In experiments on As1 Rh1 Ti1 (Pnma), the volume is 14.88 Å³/atom (diffraction). GGA-PBEsol gives cubic As1 Rh1 Ti1 (F-43m) a volume of 16.5 Å³ per atom.

r2SCAN+D4 predicts that triclinic Bi1 Br3 Cl3 Cs1 Hg1 (P1) (remark: doubtful) has a hole mass (harmonic mean over directions) of 7.841 m_e.